We ran PBE+U on lanthanum cobalt fluoride (LaCo₂F₈) (space group I4̄2m) and found that its cell parameter a is 4.914 Å and its c-axis lattice parameter is 12.02 Å.

When chromium vanadium sulfide (CrVS₄) (space group P6̄m2) ((0001) plane strained biaxially by +0.75%) is calculated with PBE+D3(BJ), the cell parameter a is 3.097 Å, the c-axis lattice parameter is 11.65 Å, the mass density is 3.968 g/cc, the average distance from each atom to its closest neighbor is 2.316 Å, the min. V–1NN distance is 2.333 Å and the largest V–ligand distance in the first coordination shell is 2.333 Å.

When Ga6SbAs5 (space group P3m1) (+4.5% biaxial strain in the (11-20) plane) is calculated with DFT-PBEsol, the cell parameter a is 4.178 Å, the c-axis lattice parameter is 21.02 Å, the mass density is 4.951 g/cc, the average distance from each atom to its closest neighbor is 2.521 Å, the min. Sb–1NN distance is 2.615 Å and the largest Sb–ligand distance in the first coordination shell is 2.765 Å.

We ran DFT-PBEsol on C5 Si4 Ti1 (space group R3m) and found that its cell parameter a is 3.113 Å, its c-axis lattice parameter is 38.72 Å, its mass density is 3.376 g/cc and its average distance from each atom to its closest neighbor is 1.901 Å.

When InGa3O6 (space group Cm) is calculated with DFT-PBEsol, the cell parameter a is 12.60 Å, the b-axis lattice constant is 3.141 Å, the c-axis lattice parameter is 5.942 Å, the mass density is 6.088 g/cc, the average distance from each atom to its closest neighbor is 1.888 Å and the conventional unit-cell parameter β is 103.0 °.

We ran DFT (LDA) on ruthenium cobalt nickel silicide (RuCoNiSi₆) (space group Imm2) and found that its cell parameter a is 3.770 Å, its b-axis lattice constant is 5.505 Å, its c-axis lattice parameter is 11.43 Å, its mass density is 5.420 g/cc and its average distance from each atom to its closest neighbor is 2.308 Å.

We ran DFT-PBE on platinum nickel silicide (PtNi₇Si₈) (space group Cm) (ε_[010] = -1.5%, uniaxial) and found that its cell parameter a is 11.47 Å, its b-axis lattice constant is 6.642 Å, its c-axis lattice parameter is 5.299 Å, its mass density is 6.835 g/cc, its average distance from each atom to its closest neighbor is 2.303 Å and its min. Pt–1NN distance is 2.383 Å.

We ran PBE+D3(BJ) on NbCl₄ (niobium tetrachloride) (space group C2/m) (under 2 GPa pressure) and found that its cell parameter a is 11.26 Å, its b-axis lattice constant is 6.719 Å, its c-axis lattice parameter is 7.957 Å, its mass density is 3.499 g/cc, its average distance from each atom to its closest neighbor is 2.366 Å and its min. Cl–1NN distance is 2.301 Å. Experimentally, NbCl4 (C2/m) has b = 6.838 Å (powder X-ray diffraction, on the paper's own axes). Experimentally, NbCl4 (monoclinic, C2/m) at ambient pressure has a density of 3.2 g/cm³ (298 K).

We ran DFT-PBEsol on Li2BiNbO6 (space group R3) (+1% uniaxial strain along [0001]) and found that its cell parameter a is 5.206 Å, its c-axis lattice parameter is 14.15 Å, its mass density is 6.177 g/cc, its average distance from each atom to its closest neighbor is 1.970 Å, its min. O–1NN distance is 1.928 Å and its largest O–ligand distance in the first coordination shell is 2.354 Å.

When Ag10Cu2Sn3Sb (space group Pm) (-1.6% uniaxial strain along [010]) is calculated with DFT-r2SCAN, the cell parameter a is 6.067 Å, the b-axis lattice constant is 4.632 Å, the c-axis lattice parameter is 10.34 Å, the mass density is 9.624 g/cc, the average distance from each atom to its closest neighbor is 2.863 Å and the min. Sn–1NN distance is 2.823 Å.

We ran DFT-r2SCAN on titanium tantalum tungsten carbide (Ti₄TaW₃C₄) (space group Cm) ((001) plane strained biaxially by +2%) and found that its cell parameter a is 10.79 Å, its b-axis lattice constant is 6.017 Å, its c-axis lattice parameter is 5.919 Å, its mass density is 10.29 g/cc, its average distance from each atom to its closest neighbor is 2.111 Å and its min. C–1NN distance is 2.078 Å.

We ran DFT-PBEsol on indium aluminum phosphide (In₃Al₂P₅) (space group I4̄m2) ((001) plane strained biaxially by +1%) and found that its cell parameter a is 4.079 Å, its c-axis lattice parameter is 28.23 Å, its mass density is 3.911 g/cc, its average distance from each atom to its closest neighbor is 2.466 Å, its min. P–1NN distance is 2.400 Å and its largest P–ligand distance in the first coordination shell is 2.540 Å.